DFT results

Compound	Space group	Case	Method	Remark	Computed E_g (direct) [eV]	experimental value
SrCuH3 (strontium copper hydride)	#36	under 5 GPa	HSE06 hybrid DFT	-	2.181	-
Cd2Zn2SeTe3	P3m1	-	sX-LDA	-	0.824	-
NaLaTe2 (sodium lanthanum telluride)	#160	-	PBE0	-	3.263	-
Sn2PtS3Se3	#156	+2.4% [0001] uniaxial strain	HISS	-	2.107	-
Ti4Pt4PbSi3 (titanium platinum lead silicide)	#121	at the lattice parameters of Ti4Pt4GeSi3	HSE06 hybrid DFT	-	1.553	-
Ca5S4Se	C2/m	-	DFT (PBEsol)	-	2.540	-
CaCl2	P-3m1	-	HSE06+D3(BJ)	-	6.894	CaCl2 (Pnnm): band gap = 10.5 eV (single crystal, XPS and quantum yield)
LaYS3 (lanthanum yttrium sulfide)	#63	-	BLYP	-	1.395	LaYS3 (P21/m): band gap = 2.0 eV (at an unstated temperature)
wurtzite ZnS	#186	-1.6% [11-20] uniaxial strain	HSE06 hybrid DFT	-	3.259	unstrained ZnS (2H, P63mc): band gap = 3.91 eV (2 K, gap at Gamma)
half-Heusler YNiBi	#216	under 2 GPa	DFT (PBEsol)	-	0.909	-
Zn2GaNO2	Cmc21	-	DFT (PBEsol)	-	1.086	-
In3AlP2As2	Cmm2	-	GW (G0W0 from HSE06)	-	1.538	-
Mg2Al2Se3Te2	#164	-	LDA (VWN)	-	2.104	-
IrSF	P3m1	at 6 GPa	PBEsol+D3(BJ)-ATM+SOC	-	1.362	-
LiTlRuH6 (lithium thallium ruthenium hydride)	#149	-	HSEsol+SOC	-	1.938	-
CdSe	Fm-3m	-2.4% biaxial strain in the (110) plane	HSE06 hybrid DFT	doubtful	1.704	unstrained CdSe (α, P63mc): band gap = 1.74 eV (298 K)